At the rVV10 level, monoclinic H4 O2 S1 Se1 Si2 (space group Pc) (at p = 2 GPa) (remark: doubtful) shows a me* of 0.83 m_e.
According to PBEsol, monoclinic Al1 Ga2 N3 Zr6 (space group C2/m) has an atomic volume of 15.8 Å3/atom.
According to PBEsol, tetragonal Mo1 Nb5 Si2 (space group P-4m2) has an atomic volume of 15.8 Å3/atom.
According to BEEF-vdW, monoclinic Hg3 Pb2 S2 Te3 (space group Cm) has an atomic volume of 36.1 Å3/atom.
At the r2SCAN level, tetragonal Au1 Pt3 Sn4 Sr2 (space group P-4m2) shows a lattice constant a of 4.697 angstrom, a unit-cell parameter c of 10.71 angstrom, a crystallographic density Dx of 10.07 g cm⁻³ and a mean nearest-neighbour distance of 2.850 angstrom.
According to MACE-MPA-0 (machine-learned potential), SrHOCl (space group P63mc) (+2.25% biaxial strain in the (11-20) plane, other dimensions held) has a strain energy per atom of 4.353 meV atom⁻¹ and an average in-plane stress (tensile positive) of 1.509 GPa.
At the LDA level, orthorhombic Co1 Ir1 Ni1 Ta1 (space group Pmmm) shows a formation energy of -0.46 eV/atom.
According to r2SCAN, orthorhombic Mg4 Pb1 S3 Se2 (space group Imm2) has a me* of 1.23 m_e.
At the PBEsol level, Pb2CdHgSe4 (space group I-42m) shows an atomic volume of 33.4 Å3/atom.
At the PBEsol level, tetragonal Ga1 Ti2 Zn1 (space group P4/mmm) ((001)-plane biaxial strain: +2.4%) shows an atomic volume of 15.2 Å3/atom.
According to r2SCAN+D3(BJ), monoclinic Pt1 Se4 Ti1 (space group P2/m) has an atomic volume of 21.9 Å3/atom.
According to HSE06, tetragonal O3 Pb1 Sn1 (space group I4/mcm) ((001)-plane biaxial strain: +0.75%) has a lattice constant a of 5.750 angstrom, a unit-cell parameter c of 8.205 angstrom, a crystallographic density Dx of 9.156 g cm⁻³, a mean nearest-neighbour distance of 2.175 angstrom, a shortest Pb–neighbor distance in the first coordination shell of 2.639 angstrom and a longest center-to-vertex distance in the Pb coordination polyhedron of 2.875 angstrom. Measurements on unstrained O3 Pb1 Sn1 (phase not stated) find a density of 8.1 g/cm³.
At the r2SCAN level, orthorhombic Hf1 Rh3 Zr2 (space group Immm) ((001)-plane biaxial strain: -0.5%) shows a lattice constant a of 3.236 angstrom, a unit-cell edge length b of 4.350 angstrom, a unit-cell parameter c of 15.13 angstrom, a crystallographic density Dx of 10.44 g cm⁻³, a mean nearest-neighbour distance of 2.721 angstrom and a shortest Hf–neighbor distance in the first coordination shell of 2.702 angstrom.
At the r2SCAN level, trigonal Co2 Ir1 Si5 Ti1 (space group P3m1) ((0001)-plane biaxial strain: -1%) shows an electronic density of states near the Fermi level (within about 0.2 eV) of 0.507 states/eV per atom, a strain energy per atom of 2.379 meV atom⁻¹ and an average in-plane stress (tensile positive) of -2.038 GPa.
According to r2SCAN, GaB5P6 (space group P3m1) (+1.5% biaxial strain in the (10-10) plane) has a unit-cell parameter c of 16.82 angstrom, a crystallographic density Dx of 3.247 g cm⁻³, a mean nearest-neighbour distance of 2.018 angstrom, a shortest B–neighbor distance in the first coordination shell of 1.988 angstrom, a longest center-to-vertex distance in the B coordination polyhedron of 2.022 angstrom and a strain perpendicular to the (10-10) plane of -0.512 %.
According to rev-vdW-DF2, hexagonal Te2 Ti1 (space group P63/mmc) has a bulk elastic modulus of 33 GPa. As measured, Te2 Ti1 (1T, CdI2-type trigonal, P-3m1) has a bulk modulus of 28.6 GPa (powder, high-pressure synchrotron XRD).
At the GW (G₀W₀@r2SCAN) level, C10H6B2F4N4 (space group C2/m) (at 6 GPa) shows a calculated bandgap energy of 6.03 eV.
According to SCAN+rVV10, tetragonal Ge1 Mg2 P4 Si1 (space group I-4) (remark: doubtful) has a me* of 0.38 m_e.
At the r2SCAN level, tetragonal Mg2 Y3 (space group P4/mmm) (at p = 1.5 GPa) shows an atomic volume of 28.0 Å3/atom.
At the PET-OMat-S+D3(BJ) (machine-learned potential) level, CaSnS2 (space group Fd-3m) shows a formation energy of -1.41 eV/atom.
According to PBEsol, tetragonal Si4 Sn1 (space group I-4m2) ((001)-plane biaxial strain: -1%) has a strain energy per atom of 1.998 meV atom⁻¹ and an average in-plane stress (tensile positive) of -1.427 GPa.
According to SevenNet-0 (machine-learned potential), tetragonal B2 Ru1 W2 (space group P4/mbm) has a formation energy of -0.36 eV/atom.
According to LDA, rhombohedral Cu2 Li2 Pd1 (space group R-3m) has a calculated bandgap energy of 0.00 eV.
At the r2SCAN level, hexagonal Al1 Co1 Nb1 (space group P63/mmc) shows an elastic constant C33 of 336.8 GPa, an elastic constant C44 of 76.20 GPa, a νH of 0.337, an aggregate compressional wave velocity VP of 6.356 km s⁻¹, an aggregate shear-wave velocity VS of 3.149 km s⁻¹ and a ΘD (elastic) of 435.6 K.